| Compound | Symmetry | experiment | Theory | Result |
|---|---|---|---|---|
| rutile MgF2 | P42/mnm | volume = 10.88 Å³/atom (diffraction) | B3LYP | average volume per atom 11.1 Å3/atom |
| M'-yttrium orthotantalate | P2/c | YTaO4 (C2/c): optical gap = 5.0 eV (single crystal, absorption edge from Tauc plots of polarized transmittance) | GGA-PBE | calculated minimum vertical gap between the valence and conduction bands 4.44 eV |
| Th2Cu3K3S7 | Cmcm | optical gap = 2.49 eV (at an unstated temperature, by optical spectroscopy) | HSEsol | calculated minimum vertical gap between the valence and conduction bands 2.31 eV |
| argutite (germanium(IV) oxide) | - | band gap = 4.6 eV (rutile, single crystal, spectroscopic ellipsometry) | vdW-DF2 | calculated minimum vertical gap between the valence and conduction bands 0.42 eV |
| dicesium chromate (Cs2CrO4) | Pnma | a = 8.363, b = 6.226, c = 11.135 Å (diffraction, on the paper's own axes) | vdW-DF-cx | unit cell dimension a 8.416 angstrom; b 6.246 angstrom; c lattice constant 11.128 angstrom |
| trigonal Te | P3121 | band gap = 0.34 eV (crystalline Te) | HSE06+D3 | calculated minimum vertical gap between the valence and conduction bands 0.45 eV |
| B2 cobalt monoaluminide | Pm-3m | - | r2SCAN+D4 | average volume per atom 11.3 Å3/atom |
| potassium cadmium cyanide (K2Cd(CN)4) | Fd-3m | - | r2SCANh | heat of formation -0.12 eV/atom |
| Ba5Nb4O15 | P-3m1 | a = 5.795, c = 11.788 Å (298 K, diffraction) | GGA-PBEsol | unit cell dimension a 5.768 angstrom; c lattice constant 11.726 angstrom |
| C15 V2Zr | - | - | revPBE | heat of formation 0.05 eV/atom |
| CsCl-type caesium auride | - | - | r2SCAN+rVV10 | heat of formation -0.32 eV/atom |
| Al2Li3 | R-3m | - | HSEsol | heat of formation -0.21 eV/atom |